{"compound": "bcc Ba", "method": "HSEsol", "Debye temperature θD [K]": 106, "experiment": "Debye temperature = 110 K (bcc)"}
{"compound": "Cu3SbSe4", "space_group": "I-42m", "method": "BLYP", "V/N [Å³ per atom]": 25.1, "experiment": "volume = 22.59 Å³/atom (diffraction)"}
{"compound": "YCd4O(BO3)3", "space_group": "Cm, no. 8", "method": "vdW-DF-cx", "E_form [eV per atom]": -2.10}
{"compound": "D023 HfAl3", "space_group": "I4/mmm, no. 139", "method": "vdW-DF-cx", "E_form [eV per atom]": -0.41, "experiment": "formation enthalpy = -148 kJ/mol, or -0.3835 eV/atom (powder, 300 K, high-temperature direct drop calorimetry)"}
{"compound": "C15 HfZn2", "method": "vdW-DF2", "net magnetization [μ_B/atom]": 0.20}
{"compound": "tetragonal BaMoO4", "method": "AM05", "lattice constant a [Å]": 5.606, "lattice constant c [Å]": 12.758, "experiment": "a = 5.58, c = 12.82 Å (scheelite, synchrotron powder X-ray diffraction)"}
{"compound": "Pb2Nb2O3(SeO3)4", "space_group": "C2/c, no. 15", "method": "vdW-DF-cx", "E_form [eV per atom]": -1.51}
{"compound": "H-phase Ti2AlC", "method": "r²SCAN-L", "net magnetization [μ_B/atom]": 0.00}
{"compound": "KAsSe2", "space_group": "Cc, no. 9", "method": "revPBE+D3", "lattice constant a [Å]": 7.652, "lattice constant b [Å]": 10.229, "lattice constant c [Å]": 12.576, "β [degrees]": 108.73}
{"compound": "zinc-blende ZnS", "space_group": "F-43m", "method": "GGA-PBE", "V/N [Å³ per atom]": 20.2, "experiment": "volume = 20.51 Å³/atom (diffraction)"}
{"compound": "BiTeCl", "space_group": "P63mc", "method": "rev-vdW-DF2", "V/N [Å³ per atom]": 33.1}
{"compound": "LiSrAlF6", "space_group": "P-31c", "method": "LDA", "lattice constant a [Å]": 4.968, "lattice constant c [Å]": 10.109, "experiment": "a = 5.07, c = 10.19 Å (single crystal)"}